Formula, Symmetry, System, Method, Remark, Result, measured
TiHf5N6, #123, +2% axial strain along [100] at fixed cross-section, PBEsol, -, calculated band gap 0.00 eV, -
brookite TiO2, Pbca, -, Buckingham (force field), -, volume 10.6 Å³ per atom, volume 10.72 Å³/atom (diffraction)
CrTe2, -, sheet, PBE, not the ground state, work function 5.15 eV, -
AlWTa, #187, -, r²SCAN, doubtful: the cell is unstable against strain in DFT, elastic constant C11 369.2 GPa; elastic constant C12 176.7 GPa; elastic constant C13 40.69 GPa; elastic constant C33 455.9 GPa; elastic constant C44 -58.93 GPa, -
BaSr2Sn3O9, P4/mmm, +0.8% biaxial strain in the (001) plane, r²SCAN, -, calculated band gap 1.81 eV, -
ordered MgSn0.5Ge0.5O3, #146, pressurized to 8 GPa, PBEsol, without LO-TO splitting, top optical phonon 689 cm⁻¹, -
Ti4C3, #160, uniaxial strain ε = -1% along [0001], PBEsol, -, lattice constant a 3.067 Å; lattice constant c 28.93 Å; density 4.807 g/cm³; mean distance to the nearest neighbour 2.081 Å; shortest distance from C to its first shell of neighbours 2.049 Å; longest distance from C to its first shell of neighbours 2.215 Å, -
ordered Zn0.5Cd0.5CO3, #148, -, PBEsol, -, static permittivity 9.8, -